Computed values

compound; space group; system; method; remark; result; lab value
cubic perovskite CaVO₃; -; external pressure of 12 GPa; PET-OMat-S (machine-learned potential); -; volume 11 Å³/atom; -
Mg3CTe; Pm-3m; -0.8% biaxial strain in the (001) plane; GGA-PBE; -; calculated smallest direct gap 0.725 eV; -
Cs₂ZnSeSO₆; R-3m, No. 166; biaxial ε∥ = +0.5%, (0001) plane; MACE-MPA-0 (machine-learned potential); -; "energy relative to the unstrained cell 0.326 meV/atom; mean in-plane stress, positive in tension 0.570 GPa"; -
Ga2PAs; Pmn21; -; GFN1-xTB (tight binding); -; elastic Debye temperature 316.2 K; -
SnGe3Se2Te2; Pm; -; PBE0@PBE; -; calculated band gap 1.2 eV; -
YNbO4; P-4m2; -; HSE; -; calculated band gap 3.1 eV; YNbO4 (monoclinic fergusonite, C2/c): band gap 4.56 eV (powder, 300 K, diffuse reflectance)
Pb₂BiPS₆; C2/m, No. 12; -; GGA-PBE; -; mean distance from the P site to its 6 nearest neighbours 2.296 Å; -
Ge₂SiC; P3m1, No. 156; biaxial ε∥ = +3%, (0001) plane; GFN1-xTB (tight binding); -; volume 19 Å³/atom; -
AlVC2; P3m1; -1% biaxial strain in the (0001) plane; PET-OMAD-S (machine-learned potential); -; volume 10 Å³/atom; -
ordered Si₀.₅Sn₀.₅; F-43m, No. 216; -; optB88-vdW; -; electron effective mass 0.03 m_e; -
Ga2AlP2N; P3m1; -1.5% biaxial strain in the (11-20) plane, other dimensions held; MACE-MPA-0+D3(BJ) (machine-learned potential); -; "energy relative to the unstrained cell 5.738 meV/atom; mean in-plane stress, positive in tension -3.731 GPa"; -
ordered SnSe₀.₅Te₀.₅; P4/mmm, No. 123; biaxial ε∥ = +2.25%, (100) plane; GGA-PBEsol; -; "energy relative to the unstrained cell 8.537 meV/atom; mean in-plane stress, positive in tension 2.047 GPa"; -
AlB₅N₅P; P3m1, No. 156; external pressure of 2 GPa; PBE+D3(BJ); -; change in volume -5.206 %; -
NaLiTaNbO6; R3; +3.6% biaxial strain in the (0001) plane, other dimensions held; HSE06@PBE; -; calculated smallest direct gap 4.901 eV; -
ordered InTe₀.₃₇₅Se₀.₃₇₅S₀.₂₅; P3m1, No. 156; -1.2% axial strain in the [1-100] direction; PBE+D3(BJ); -; "lattice constant a 4.076 Å; lattice constant c 33.83 Å; density 5.427 g/cm³; mean distance to the nearest neighbour 2.697 Å; shortest distance from S to its first shell of neighbours 2.581 Å; longest distance from S to its first shell of neighbours 2.593 Å"; -
ordered Hg₀.₅Zn₀.₅S₀.₅Se₀.₅; R3m, No. 160; -; AM05; doubtful: it includes the strain energy of another functional's geometry; formation energy -0.4 eV/atom; -
InGaAlSb₃; Imm2, No. 44; biaxial ε∥ = +1%, (100) plane; GGA-PBEsol; -; volume 31 Å³/atom; -
BiSbSe₂Te; R3m, No. 160; -; PET-OMAD-S+D3(BJ) (machine-learned potential); -; "shear modulus (Hill average) 23.40 GPa; Young's modulus (Hill average) 60.35 GPa; elastic constant C11 81.48 GPa; elastic constant C12 27.04 GPa; elastic constant C13 37.45 GPa; elastic constant C33 63.43 GPa"; -
ordered PbS₀.₅Se₀.₅; -; two-dimensional structure, biaxial strain ε∥ = +2%; GGA-PBE; doubtful; ionization potential 4.6 eV; -
LaC₆; P6₃/mmc, No. 194; -; LAK; -; density of states within about 0.4 eV of the Fermi level 0.208 states/eV per atom; -
FeCu₃; P4/mmm, No. 123; biaxial ε∥ = -1.2%, (001) plane; GGA-PBEsol; -; "density of states within about 0.4 eV of the Fermi level 0.988 states/eV per atom; largest spin moment on one atom 2.651 μB; energy relative to the unstrained cell 1.491 meV/atom; mean in-plane stress, positive in tension -2.190 GPa"; -
tetragonal magnesium fluoride; -; biaxial ε∥ = -0.5%, (001) plane; GW (G0W0@PBE); -; calculated band gap 11.4 eV; unstrained MgF2 (P42/mnm): band gap 12.2 eV
anatase-type tin dioxide; -; -; LDA; -; lowest optical phonon at the zone centre (negative if imaginary) 148.2 cm⁻¹; -
beta-Ti₃Au; Pm-3n, No. 223; -; r²SCAN; -; "lattice constant a 5.087 Å; density 8.592 g/cm³; mean distance to the nearest neighbour 2.619 Å; shortest distance from Ti to its first shell of neighbours 2.543 Å; longest distance from Ti to its first shell of neighbours 3.115 Å"; a = 5.096 Å (A15, X-ray diffraction)
ordered W₀.₅Mo₀.₅S₂; P-6m2, No. 187; external pressure of 1.5 GPa; GW (G0W0@LDA); -; calculated band gap 1.1 eV; W0.5Mo0.5S2 (alloy, P63/mmc) at ambient pressure: band gap 1.4 eV (photoluminescence at ambient conditions)
Rb (rubidium); Fm-3m, No. 225; -; GGA-PBE; -; "density of states within about 0.2 eV of the Fermi level 0.757 states/eV per atom; mean Fermi velocity 7.900 10⁵ m/s"; -
HAlO2; Pa-3; -; HSE06@PBE; -; calculated band gap 7.3 eV; -
Ga₂BiSbSe₃Te₃; -; two-dimensional structure; LDA; -; calculated smallest direct gap 0.643 eV; -
Na₃AsSe₃; P2₁3, No. 198; biaxial ε∥ = -2.4%, (001) plane; GGA-PBEsol; doubtful; electron effective mass 1.86 m_e; -
Co₅CdO₈; F-43m, No. 216; -; r²SCAN; -; largest spin moment on one atom 2.590 μB; -
In₆PAs₅; Cm, No. 8; -; PET-MAD-S 1.6 (machine-learned potential); -; formation energy -0.4 eV/atom; -
cubic BaTiO3; Pm-3m; -; PET-OMAD-S (machine-learned potential); without LO-TO splitting; highest zone-center phonon 454 cm-1; BaTiO3 (tetragonal perovskite, P4mm): highest zone-centre phonon 520 cm⁻¹ (powder, 300 K, Raman spectroscopy)